First-principles data

Calculations on the calcium oxide CaO6 (Pmm2, no. 25) with r²SCAN yield a ΔEf of -0.67 eV per atom.

With GGA-PBE, we obtain for D019 YAl3 (P63/mmc) a ΔEf of -0.44 eV per atom. In the lab, it shows a formation enthalpy of -185.6 kJ/mol, or -0.4809 eV/atom (Calvet calorimetry).

With r²SCAN, we obtain for CoAlSb2Se6 (P21/m) a high-frequency dielectric constant ε∞ of 14.60.

Calculations on the thallium chromium fluoride TlCrF4 (C2/c, no. 15) with r2SCAN+U yield a cell volume per atom of 14.6 Å3/atom.

Calculations on the cesium chromium sulfide Cs6Cr5S8 (I4mm, no. 107) with r²SCAN yield a ρ of 3.78 g/cm^3, a decomposition energy (negative if stable) of 30 meV atom⁻¹ and an atomisation energy per atom of 3.48 eV per atom.

With RPBE, we obtain for tetragonal LaVO4 (I41/amd) (compare: elements) a V_RPBE of 15.95 Å3/atom and a RPBE formation energy of -2.935 eV per atom. Experimentally, LaVO4 (P21/c) has a volume of 13.90 Å³/atom (293 K, diffraction).

With r2SCAN+rVV10, we obtain for the Nb-Mo-Co compound NbMo3Co3 (P-6m2, no. 187) a ρ of 9.71 g/cm^3, an atomisation energy per atom of 5.63 eV per atom and a density of states at the Fermi energy of 0.681 per eV per atom.

Calculations on the Cu-Ti-Al compound Cu2TiAl (P4/mmm, no. 123) (without spin polarization) with r²SCAN yield a cell volume per atom of 13.4 Å3/atom. Experimentally, Cu2TiAl (Fm-3m) has a volume of 13.66 Å³/atom (diffraction).

Calculations on the potassium lead sulfide K2Pb2S3 (I213, no. 199) with r²SCAN yield a cell volume per atom of 32.1 Å3/atom.

With GGA-PBE, we obtain for W4Ir4B (C2/m) a cell volume per atom of 14.3 Å3/atom.

With HSE, we obtain for Mg1 O6 S2 (R-3, no. 148) a calculated smallest direct band-gap energy Eg,dir of 6.68 eV.

With r²SCAN, we obtain for the zirconium oxide Zr9O (P-1, no. 2) a ΔEf of -0.56 eV per atom.

Calculations on BaSrAgSb (F-43m) with HSE yield a calculated band gap of 0.38 eV.

With r2SCAN+U, we obtain for Ce3 N2 O8 U2 (C2/m, no. 12) a cell volume per atom of 13.4 Å3/atom.

With r2SCANh, we obtain for the lutetium yttrium tungsten oxide LuY3W2O12 (P2/c, no. 13) a calculated band gap of 4.52 eV.

Calculations on B2 Bi1 O6 Sb1 (P21, no. 4) with HSE yield a calculated band gap of 5.29 eV.